First-principles data

GaAlB2N4 [P3m1] by PBEsol -> average volume per atom 8.4 Å³/atom
Na6S5O [P31m], -1% biaxial strain in the (0001) plane by CHGNet 0.3.0 (machine-learned potential) (remark: doubtful: it relaxed to a cell whose proportions differ from the given one's by over 8%) -> average volume per atom 21.2 Å³/atom
PtPdNi2Si4 [Pm] by MACE-MPA-0 (machine-learned potential) -> average volume per atom 13.6 Å³/atom
CsCl-type OsSi by PET-OMat-S (machine-learned potential) -> average volume per atom 13.0 Å³/atom [lab value: OsSi (P213): volume 13.22 Å³/atom (diffraction)]
B1 YN by r2SCAN -> average volume per atom 14.7 Å³/atom [lab value: volume 14.50 Å³/atom (diffraction)]
CuPt-type GaAs0.5Sb0.5 by PBE+D3(BJ) -> average volume per atom 25.8 Å³/atom
ScInGa2O6 [Cm], +2% biaxial strain in the (001) plane by PBEsol -> average volume per atom 12.3 Å³/atom
MnPdOSe [Cm] by LDA -> average volume per atom 13.7 Å³/atom
KLaSn2S6 [P4/mmm] by PBEsol -> average volume per atom 24.5 Å³/atom
TaOsAgZn [P4mm], at 8 GPa by PBEsol -> average volume per atom 14.9 Å³/atom
Pb2ZrTiO6 [I4mm], +1.5% biaxial strain in the (001) plane by PET-OMat-S (machine-learned potential) -> average volume per atom 14.1 Å³/atom
ordered Ga0.5Al0.5N [R-3m], at 12 GPa by PET-MAD-S 1.6 (machine-learned potential) -> average volume per atom 8.4 Å³/atom
Ta5W2C7 [R-3m], +0.75% biaxial strain in the (0001) plane by PET-OMat-S (machine-learned potential) -> average volume per atom 11.1 Å³/atom
NaGaSi2O6 [C2/c], +1.5% uniaxial strain along [100] by PET-OMAD-S (machine-learned potential) -> average volume per atom 10.7 Å³/atom [lab value: unstrained NaGaSi2O6 (C2/c): volume 10.42 Å³/atom (235 K, diffraction)]
ordered Sn0.1Si0.9 [I-4m2] by PBEsol -> average volume per atom 21.3 Å³/atom
Mn3ZnC [Pm-3m] by SevenNet-l3i5 (machine-learned potential) -> average volume per atom 11.6 Å³/atom
CuPt-ordered Ga0.5Al0.5As by PBE -> average volume per atom 23.7 Å³/atom
Pd4InGa [P-6m2] by MACE-MPA-0 (machine-learned potential) -> average volume per atom 16.2 Å³/atom
α-GeTe [R3m], at 3 GPa by SCAN -> average volume per atom 25.1 Å³/atom [lab value: GeTe (Fm-3m) at ambient pressure: volume 26.81 Å³/atom (diffraction)]
LuYTa2O8 [P2] by MACE-MPA-0 (machine-learned potential) -> average volume per atom 12.6 Å³/atom
PdNiGeSi [Pm] by PBEsol -> average volume per atom 13.9 Å³/atom
Cu3PS4 [Pm], +0.8% biaxial strain in the (001) plane by LDA -> average volume per atom 16.8 Å³/atom [lab value: unstrained Cu3PS4 (Pmn21): volume 17.52 Å³/atom (diffraction)]
3C-SiC [F-43m], -1.5% biaxial strain in the (110) plane by PBEsol -> average volume per atom 10.1 Å³/atom [lab value: unstrained SiC (F-43m): volume 10.35 Å³/atom (diffraction)]
wurtzite GaAs, -0.75% uniaxial strain along [0001] by r2SCAN -> average volume per atom 22.8 Å³/atom [lab value: unstrained GaAs (F-43m): volume 22.59 Å³/atom (diffraction)]